According to r²SCAN+SOC, hexagonal Nb4B2SnTe (space group P-6m2) (ε_[11-20] = +2.4%, uniaxial) has an average volume per atom of 16.9 Å3/atom.

At the GW (G₀W₀@r²SCAN) level, Ga2S3 (space group Imm2) shows a calculated VBM–CBM gap of 3.07 eV. In the lab, Ga2S3 (monoclinic, Cc) shows a band gap of 3.05 eV (single crystal, 300 K, thermoreflectance).

At the r²SCAN level, SrZn2Al2 (space group P4/mmm) shows a resistivity ρ at 300 K of 11.4 μΩ cm.

At the HSE level, La2OTe2 (space group Ibam) (on the lattice of La2OSe2) shows a calculated VBM–CBM gap of 0.26 eV.

According to r²SCAN, PdZn5 (space group P-62m) has a resistivity ρ at 300 K of 6.6 μΩ cm.

According to HSE, orthorhombic InGa3PAs3 (space group Amm2) has an average volume per atom of 23.6 Å3/atom.

According to LC-ωPBE, monoclinic Y2C3N6 (space group C2/m) ((001)-plane biaxial strain: +1.2%) has a calculated minimum vertical band gap of 8.996 eV, an E_strained − E_unstrained of 1.967 meV/atom and an avg. in-plane stress (+ = tension) of 2.035 GPa.

At the PBE0 level, monoclinic ordered MgS0.25Te0.75 (space group Cm) ((001)-plane biaxial strain: -2%) shows a calculated minimum vertical band gap of 3.431 eV.